DFT results

1. double perovskite cesium sodium iron chloride: revTPSS spin moment of Fe 3.92 μB; vs measured: ordered moment 3.4 μB (for Fe, 1.5 K, neutron powder diffraction)
2. orthoferrosilite (ferrous metasilicate): HSEsol spin moment of Fe 3.46 μB
3. lanthanum ferrite perovskite (space group Pnma, no. 62): revPBE+D3 spin moment of Fe 3.57 μB; vs measured: ordered moment 4.6 μB (for Fe)